Simulation summary

At the vdW-DF-cx level, HfSiZrTiO<sub>8</sub> [Pmm2] (remark: doubtful) shows an electron band mass of 3.38 mₑ.
According to PBEsol, In4GaSb4P [Imm2] has a density of states N(E) averaged over approximately E<sub>F</sub> ± 0.4 eV of 0.074 states/eV per atom and a mixing enthalpy with respect to Imm2 In<sub>4</sub>GaP<sub>5</sub> and Imm2 In<sub>4</sub>GaSb<sub>5</sub> of 35.77 meV per atom.
According to PBE, Fe<sub>2</sub>Si [P-3m1] has a theoretical energy gap of 0.00 eV.
According to TPSS, a neutral Si antisite on the Ge site (Si<sub>Ge</sub>) (site 6 of 8) in ordered Sn<sub>0.125</sub>Si<sub>0.375</sub>Ge<sub>0.5</sub> [P1] (32-atom host supercell) has a theoretical energy gap between occupied and unoccupied states of 0.066 eV.
At the PBEsol level, the (0001) surface of Mg<sub>3</sub>P<sub>2</sub> [P-3m1] (thickness t = 13.0 Å) shows a theoretical energy gap of 1.70 eV. In experiments on bulk Mg3P2 (Ia-3), the band gap is 1.6 eV (approximate value).
According to PBE+D3(BJ), a neutral vacant Mo site (Va<sub>Mo</sub>) in 2H-MoSe<sub>2</sub> (Mo-rich limit, 24-atom supercell) has a defect formation energy of 5.28 eV.
According to PBEsol, the (110) surface of CaGeN<sub>2</sub> [I-42d] (thickness t = 3.8 Å) has a theoretical energy gap of 1.65 eV.
At the MS2 level, an atomically thin sheet of Al<sub>4</sub>TeSeO<sub>2</sub> (remark: doubtful: it includes the strain energy of another functional's geometry) shows a formation energy of -1.29 eV/atom.
According to PET-MAD-S 1.6 (machine-learned potential), the (100) surface of LiBe<sub>2</sub>PbGe [P4/nmm] (thickness t = 3.9 Å) has a surface energy σ of 0.49 J/m2.
At the PW91 level, Ag<sub>2</sub>CuSn [Pmm2] shows a density of states N(E) averaged over approximately E<sub>F</sub> ± 0.4 eV of 0.270 states/eV per atom.
At the revPBE level, GaAl<sub>3</sub>Sb<sub>2</sub>As<sub>2</sub> [Amm2] (remark: doubtful: it includes the strain energy of another functional's geometry) shows a formation energy of -0.28 eV/atom.
At the PBE level, substitutional Ga on the Ni site (Ga<sub>Ni</sub>) in NiRuCuAl [F-43m] (1/8 substitution) shows an a-axis lattice constant of 5.896 Å, a ⟨d⟩ from the doped site to its 8 NNs of 2.571 Å and a relative variation of the volume per atom of 0.701 %.
According to optB88-vdW, the (110) surface of MgLaAuAl [F-43m] (thickness t = 12.7 Å) has a density of states N(E) averaged over approximately E<sub>F</sub> ± 0.2 eV of 0.603 states/eV per atom.
According to PBEsol, neutral interstitial Zn (Zn<sub>i</sub>) in ordered Mg<sub>0.25</sub>Zn<sub>0.75</sub>Te [I-42m] (32-atom cell, μ<sub>i</sub> = μ<sub>i</sub>(pure element)) has a defect formation energy of 1.83 eV.
According to SevenNet-l3i5 (machine-learned potential), Ge<sub>2</sub>ZrTiO<sub>8</sub> [C222] has a volume of 12.2 Å³ per atom.
According to PBE, the (11-20) surface of Ga<sub>3</sub>P<sub>2</sub>Sb [P3m1] (thickness t = 6.0 Å) has an E<sub>vac</sub> − E<sub>VBM</sub> of 5.10 eV.
At the r2SCAN level, delta′-NbN [P6<sub>3</sub>/mmc] shows a volume of 10.7 Å³ per atom. As measured, NbN (P63/mmc) has a volume of 10.55 Å³/atom (diffraction).
At the PBEsol level, a neutral vacant Sb site (Va<sub>Sb</sub>) in B<sub>2</sub>AsSb [R3m] (28-atom cell, μ<sub>i</sub> = μ<sub>i</sub>(pure element)) shows a defect formation energy of 4.81 eV.
At the PBEsol level, the (100) surface of IrCoGeSi [P21] (4.6 Å film) (remark: doubtful: it includes the strain energy of another functional's geometry) shows a surface energy σ of 1.75 J/m2.
According to PBEsol, the (100) surface of orthorhombic MgSiN<sub>2</sub> [Pna2<sub>1</sub>] (thickness t = 5.3 Å) has a CBM depth below vacuum of 2.50 eV.
At the HSE06@PBE level, the (11-20) surface of InAlSe<sub>3</sub> [R3c] (thickness t = 6.6 Å) shows an E<sub>vac</sub> − E<sub>VBM</sub> of 6.21 eV.
According to PBE+D3(BJ), neutral H at an interstitial site (H<sub>i</sub>) in Al<sub>5</sub>BP<sub>6</sub> [Cm] (36-atom host supercell) has a net spin magnetisation per cell of 1 Bohr magnetons and a largest local spin magnetic moment μ<sub>spin</sub> of 0.694 Bohr magnetons.
At the r2SCAN level, an atomically thin sheet of ZrSSe [P3m1] (2 monolayers) (remark: doubtful) shows a CBM depth below vacuum of 5.13 eV.
At the PBE level, the (11-20) surface of CdSiN<sub>2</sub> [R3m] (thickness t = 6.3 Å) (remark: doubtful: it includes the strain energy of another functional's geometry) shows a surface energy σ of 0.30 J/m2.
According to PBE+D3(BJ), an atomically thin sheet of Nb<sub>2</sub>SeS<sub>3</sub>Br<sub>4</sub> [Cm] (1L) has an E<sub>vac</sub> − E<sub>VBM</sub> of 5.54 eV.
At the PET-OMat-S (machine-learned potential) level, an atomically thin sheet of SnPt<sub>3</sub>S<sub>2</sub>Se<sub>6</sub> shows a formation energy of -0.38 eV/atom.
At the PBEsol+D3 level, the (010) surface of LiC [Immm] (thickness t = 7.2 Å) shows a theoretical energy gap of 2.57 eV.
According to PBE0@PBE, a film, in (100) orientation, of GeSiN<sub>2</sub>O (thickness ≈ 10 Å, indices referred to the ordered cell) has an E<sub>vac</sub> − E<sub>VBM</sub> of 8.13 eV.
At the PBEsol level, a neutral vacant P site (Va<sub>P</sub>) (site 1 of 2) in ordered AlP<sub>0.8</sub>As<sub>0.2</sub> [Cm] (30-atom host supercell) (remark: doubtful: it relaxed to a cell whose proportions differ from the given one's by over 8%) shows a net spin magnetisation per cell of 0.998 Bohr magnetons and a largest local spin magnetic moment μ<sub>spin</sub> of 0.048 Bohr magnetons.
According to LDA, VAlBi [P3<sub>1</sub>12] has a net spin moment of 0.16 Bohr magnetons per atom.
At the PBE+D3(BJ) level, Si substituting for P in GaP [P3m1] (1 in 18) (remark: doubtful) shows a net spin magnetisation per cell of 0.000 Bohr magnetons and a largest local spin magnetic moment μ<sub>spin</sub> of 0.000 Bohr magnetons.
At the LDA level, Bi2SbGaTe6 [Cm] (remark: doubtful) shows a density of states N(E) averaged over approximately E<sub>F</sub> ± 0.2 eV of 0.162 states/eV per atom.